First-principles data

[rev-vdW-DF2] TaB [Fm-3m]: volume = 12 Å³ per atom [measured: TaB (Cmcm): volume = 11.21 Å³/atom (diffraction)]
[LDA] CuBiSeO [P4/nmm, No. 129], at p = 16 GPa: volume = 15 Å³ per atom
[SevenNet-0 (machine-learned potential)] Ru3Nb2Ta [P4/mmm, No. 123], -3.6% biaxial strain parallel to (100): volume = 16 Å³ per atom
[rev-vdW-DF2] germanium monoselenide [P6_3mc, No. 186]: volume = 29 Å³ per atom [measured: GeSe (Pnma): volume = 22.91 Å³/atom (diffraction)]
[PET-OMat-S (machine-learned potential)] NiCoMn2 [Pmmm, No. 47], -1.5% biaxial strain parallel to (001): volume = 10 Å³ per atom
[vdW-DF-C09] Rb2Se3 [Cmc21]: volume = 32 Å³ per atom [measured: volume = 34.02 Å³/atom (diffraction)]
[PBE] AlGa3Sb4 [R3m, No. 160], uniaxial strain ε = -1% along [0001]: volume = 30 Å³ per atom
[PET-OMat-S (machine-learned potential)] Ta2VO6 [P42/mnm]: volume = 12 Å³ per atom [measured: volume = 11.05 Å³/atom (diffraction)]
[PBE] magnesium metasilicate [R3c, No. 161], -2.4% biaxial strain parallel to (0001): volume = 8 Å³ per atom [measured: unstrained MgSiO3 (Pbca): volume = 10.42 Å³/atom (diffraction)]
[rigid-ion Morse (force field)] ZrGeO4 [P-4m2]: volume = 11 Å³ per atom [measured: ZrGeO4 (I41/a): volume = 10.41 Å³/atom (diffraction)]
[PBEsol] Cd3SeTe2 [P-3m1, No. 164]: volume = 25 Å³ per atom
[PBEsol] Zn2Ni2SbAs [P4mm, No. 99]: volume = 15 Å³ per atom
[rigid-ion Morse (force field)] low quartz (silicon dioxide): volume = 13 Å³ per atom [measured: volume = 12.56 Å³/atom (298 K, diffraction)]
[PET-OMAD-S (machine-learned potential)] Sn2KCl5 [I4/mcm, No. 140]: volume = 26 Å³ per atom
[CHGNet 0.3.0 (machine-learned potential)] BaPd2P2 [P4/mmm], at 1 GPa: volume = 21 Å³ per atom
[PET-OMat-S (machine-learned potential)] Na2LiClBr2 [P3m1], -2% biaxial strain in the (0001) plane: volume = 23 Å³ per atom
[PET-OMat-S (machine-learned potential)] Ge3Sn3N8 [P-6], at 10 GPa: volume = 13 Å³ per atom
[LDA] AlGaIn2P4 [R3m, No. 160]: volume = 22 Å³ per atom
[Stillinger-Weber (force field)] Cd8S5Se3 [P3m1, No. 156]: volume = 26 Å³ per atom
[rVV10] calcite-type cadmium carbonate, +1.5% biaxial strain parallel to (0001): volume = 12 Å³ per atom [measured: unstrained CdCO3 (R-3c): volume = 11.39 Å³/atom (diffraction)]
[PBEsol+D3(BJ)] GaInAsSb [Pmm2, No. 25], +0.75% biaxial strain parallel to (010): volume = 28 Å³ per atom
[r2SCAN] SiC2 [P-3m1], -1% biaxial strain in the (0001) plane: volume = 9 Å³ per atom
[r2SCAN] beta-manganese pyrovanadate [C2/m, No. 12], uniaxial strain ε = +1.5% along [100]: volume = 12 Å³ per atom [measured: unstrained Mn2V2O7 (C2/m): volume = 12.85 Å³/atom (diffraction)]
[PBE] In5Ga3 [Pmmm]: volume = 25 Å³ per atom
[SevenNet-0 (machine-learned potential)] Zn2HfSr [P4/mmm, No. 123], uniaxial strain ε = -1% along [001]: volume = 23 Å³ per atom
[PBEsol] TaTiO4 [Cmc2_1, No. 36]: volume = 12 Å³ per atom
[PBEsol] trivanadium silicide [P6_3/mmc, No. 194]: volume = 13 Å³ per atom [measured: V3Si (Pm-3n): volume = 13.15 Å³/atom (diffraction)]
[MACE-MPA-0 (machine-learned potential)] GaAl2ScO6 [R3, No. 146]: volume = 10 Å³ per atom
[PBEsol] Sc2YLaO6 [P4/mmm, No. 123]: volume = 13 Å³ per atom
[CHGNet 0.3.0 (machine-learned potential)] aluminium selenide [R-3c, No. 167]: volume = 21 Å³ per atom [measured: Al2Se3 (Cc): volume = 24.63 Å³/atom (diffraction)]
[PBEsol] CdPbTe2 [Pmn2_1, No. 31]: volume = 31 Å³ per atom
[PBEsol] Ni6PtMn [P4/mmm, No. 123]: volume = 11 Å³ per atom